Calculated properties

According to HSE06, BiAg3Te3 in R-3 has a calculated energy band gap of 1.27 eV.

According to G0W0 with spin-orbit coupling, SnZr3O8 in P-43m has a calculated energy band gap of 6.07 eV.

At the HSE06 level, Ca4As2S in I-42d shows a calculated energy band gap of 2.38 eV.

According to HSE06, Mg8ZnN6 in Fmmm has a calculated energy band gap of 1.71 eV.

According to GW (G0W0@HSE06), Cd2MgTe3 in Cc has a calculated energy band gap of 2.66 eV.

According to HSE06, In2Sr3O5F2 in I4/mmm has a calculated energy band gap of 3.22 eV.

According to GGA-PBEsol, Ca2ZnN in Cmcm has a calculated energy band gap of 0.00 eV.

At the HSE06 level, ZrSrP2 in R-3m shows a calculated energy band gap of 0.00 eV.

At the OFR2 level, L12 Co3Ta in Pm-3m shows a calculated energy band gap of 0.00 eV.

At the HSE06 level, YTeBr in Pmmn shows a calculated energy band gap of 1.97 eV.

At the r2SCAN+U+rVV10 level, triclinic nickel metavanadate shows a calculated energy band gap of 2.17 eV.

At the HSE06 level, SrRbBr3 in Imma shows a calculated energy band gap of 5.57 eV.

At the HSE06 level, Sr2GeSe4 in Ama2 shows a calculated energy band gap of 2.75 eV. In experiments on it, the band gap is 2.0 eV (optical).

According to r2SCAN+rVV10, Mg5O9H8 in P-3m1 has a calculated energy band gap of 4.74 eV.

According to HSE06, C2H7NS in Cc has a calculated energy band gap of 4.86 eV.

According to HSE06, MnLaSrSbO6 in Pc has a calculated energy band gap of 3.49 eV.